Q: What does r2SCAN give for Sr<sub>2</sub>CuN<sub>2</sub> (space group I4/mmm)?
A: The volume is 18.3 Å³ per atom.

Task: estimate the r2SCAN result for Na<sub>2</sub>ZrTe<sub>3</sub> (space group C2/m).
Answer: volume 30.1 Å³ per atom

Q: What does r2SCAN give for Na<sub>2</sub>CrO<sub>4</sub> (space group Cmcm)?
A: The volume is 13.5 Å³ per atom.
Experimentally, it has a volume of 13.84 Å³/atom (diffraction).

Task: estimate the HSE06 result for KGaSb<sub>4</sub> (space group Pnma).
Answer: volume 33.4 Å³ per atom

Q: What does r2SCAN give for Nb<sub>5</sub>Se<sub>2</sub>S<sub>2</sub> (space group C2/m)?
A: The volume is 18.0 Å³ per atom.

Q: What does r2SCAN give for Bi<sub>4</sub>CdO<sub>9</sub> (space group P2/c)?
A: The volume is 14.7 Å³ per atom.

Task: estimate the r2SCAN result for Sc<sub>2</sub>InC MAX phase.
Answer: volume 18.6 Å³ per atom

Q: What does r2SCAN give for K3BAs2 (space group C2/c)?
A: The volume is 31.1 Å³ per atom.

Task: estimate the r2SCAN result for MnCo<sub>2</sub>Al<sub>4</sub> (space group R-3m).
Answer: volume 13.2 Å³ per atom

Task: estimate the r2SCAN result for Hf<sub>3</sub>PN (space group Cmcm).
Answer: volume 15.3 Å³ per atom

Q: What does r2SCAN give for Sc3Ru3CP2 (space group P-62m)?
A: The volume is 13.9 Å³ per atom.

Task: estimate the r2SCAN result for GdBi (space group P4/mmm).
Answer: volume 29.5 Å³ per atom

Task: estimate the r2SCAN result for Ta2SiC (space group P63/mmc).
Answer: volume 13.7 Å³ per atom

Task: estimate the HSEsol result for In2SnSe (space group I-42d).
Answer: volume 31.9 Å³ per atom

Q: What does r2SCAN give for LiIr (space group P-6m2)?
A: The volume is 13.2 Å³ per atom.
Experiment gives it a volume of 13.36 Å³/atom (diffraction).

Task: estimate the r2SCAN result for Pt<sub>5</sub>CdP (space group P4/mmm).
Answer: volume 15.7 Å³ per atom

Task: estimate the B3LYP result for MgBeSn2P4 (space group I-4).
Answer: volume 23.0 Å³ per atom

Q: What does r2SCAN give for TaIr<sub>2</sub> (space group Cmcm)?
A: The volume is 15.3 Å³ per atom.

Q: What does r2SCANh give for ZrMoO<sub>5</sub> (space group C2/c)?
A: The volume is 16.4 Å³ per atom.

Q: What does r2SCAN give for Ba5Au4 (space group Cmce)?
A: The volume is 36.0 Å³ per atom.

Q: What does r2SCAN give for La10Bi8O27 (space group P1)?
A: The volume is 18.2 Å³ per atom.

Q: What does r2SCAN give for Sc<sub>3</sub>VC<sub>4</sub> (space group Immm)?
A: The volume is 11.7 Å³ per atom.

Q: What does r2SCAN+rVV10 give for Y<sub>5</sub>Sb<sub>4</sub>S (space group I4/m)?
A: The volume is 27.9 Å³ per atom.

Q: What does r2SCAN+rVV10 give for HgGa<sub>2</sub>GeAs<sub>4</sub> (space group I-42m)?
A: The volume is 23.7 Å³ per atom.